DFT results

Hf3Ge in P42/n, #86, (121) surface plane by DFT-r2SCAN → work function 3.9 eV
calcium gallate in P21/m, #11 by DFT-r2SCAN → energy above the convex hull of competing phases 26 meV/atom
Na8GdGa4AlGe6O24(BH4)2 in P-4, #81 by DFT-HSE06 → calculated direct gap Eg^dir 5.52 eV
Hf2TiCo2Hg2 in I4/mmm by DFT-r2SCAN → E_f -0.2 eV/atom
CaSn3O7 in P-1 by DFT-r2SCAN → G 63 GPa, Young's modulus 168 GPa
Co2Te3O12 in Cmm2, #35 by DFT-r2SCAN → E_f -1.0 eV/atom
magnesium cyanamide in R-3m, #166 by a calculation of effective masses (r2SCAN on HSE06's structure, without spin-orbit coupling) → m*_DOS,e 2.23 mₑ, DOS effective mass md* for holes 3.29 mₑ, mean hole effective mass mh* 1.59 mₑ, minimum energy separation to the next conduction band for states near the CBM 3.02 eV, electron effective mass in the lightest direction 0.76 mₑ, largest principal value of the conduction-band effective mass tensor 1.08 mₑ
RaBa3(PF6)8 in Amm2, #38 by HSE06+D3 → calculated bandgap energy 9.6 eV
Ir2PbSn3Ge2 in P21, #4 by DFT-r2SCAN → crystal density 10.61 g/cm3, energy above the convex hull of competing phases 125 meV/atom, energy of cohesion 4.42 eV/atom, density of states at the Fermi energy 0.49 per eV per atom
Sr29La2O32 in C2/m, #12, (110) surface plane by DFT-r2SCAN (remark: may be polar) → γ_surf 0.8 J m-2
Ti2SiB2 in P63/mmc by DFT-r2SCAN → E_f -0.9 eV/atom
Ca5In2Sb6 in Pbam, #55, start: r²SCAN by G₀W₀@r2SCAN → minimum direct G0W0 band gap (r2SCAN starting point) 0.78 eV, difference between the direct and fundamental band gaps (G0W0 from r2SCAN) 0.00 eV [measured: optical gap 0.64 eV (Ca5Ga2As6 type, optical absorption)]
Ag5Hf2F13 in P1, #1 by DFT-HSE06 → calculated bandgap energy 3.6 eV
MoRe2Al in Fm-3m by DFT-r2SCAN → crystal density 14.01 g/cm3, energy above the convex hull of competing phases 120 meV/atom, energy of cohesion 6.20 eV/atom, density of states at the Fermi energy 0.53 per eV per atom
CeThO4 in P-3m1, #164, (0001) surface plane by DFT-r2SCAN → γ_surf 0.4 J m-2
Zr4TiAgIn2 in I4/mcm, (411) surface by DFT-r2SCAN → γ_surf 1.6 J m-2
Pa2SnO6 in Cmcm by DFT-r2SCAN → E_f -3.3 eV/atom
pyrite-type CdS2 in Pa-3, #205 by the study of doping limits (r2SCAN+rVV10, against HSE06's band edges) → p-type dopability limit above the valence band edge -0.82 eV, n-type doping limit below the conduction band minimum 1.19 eV
LiAc2CuO2Se2 in P-4m2, #115 by DFT-r2SCAN → bulk modulus B0 69 GPa
Hf2ZnGeSi2Se in P4/nmm, #129 by DFT-r2SCAN → G 79 GPa, Young's modulus 194 GPa
Hg12Zn5RhO18 in Cm by DFT-r2SCAN → average volume per atom 15 Å³ per atom
hafnium oxide in P-3m1, #164 by r2SCAN+rVV10 → G 44 GPa, Young's modulus 111 GPa [measured: HfO2 (P21/c): shear modulus 109.2 GPa (powder, sonic resonance at room temperature), Young's modulus 283.6 GPa (powder, sonic resonance at room temperature)]
Zn3Ge5Te9 in P3m1, #156, (0001) surface plane by r2SCAN+rVV10 → γ_surf 0.2 J m-2
Fe2Co in I4/mmm, #139, (213) surface plane by DFT-r2SCAN → γ_surf 2.9 J m-2
Ca2Ge4O9 in P-1, #2, element: Ge by r2SCAN, with a core hole → average Ge 3d5/2 binding energy (core-hole method) 29.52 eV, ΔEB of Ge 3d5/2 (max − min over sites) 0.28 eV
GeSi11C12 in P31m, #157 by r2SCANh → total magnetic moment per atom 0.0 Bohr magnetons per atom
Li2PtSn in F-43m, #216 by r2SCAN+rVV10 → G 34 GPa, Young's modulus 91 GPa
AlSb in P63mc by DFT-r2SCAN → total magnetic moment per atom 0.0 Bohr magnetons per atom
Na2SbOF5 in Pmn21, #31, (100) surface plane by r2SCAN+rVV10 → ionization potential 5.8 eV
Tl2TiO3 in Pnma, #62, (102) surface plane by r2SCAN+rVV10 → γ_surf 0.5 J m-2
ordered Cd1.5Zn3.5Cl8 in P-1, #2 by r2SCAN+rVV10 → bulk modulus B0 19 GPa
LaCu3S3 in Pnma, (110) surface by r2SCAN+rVV10 → γ_surf 0.8 J m-2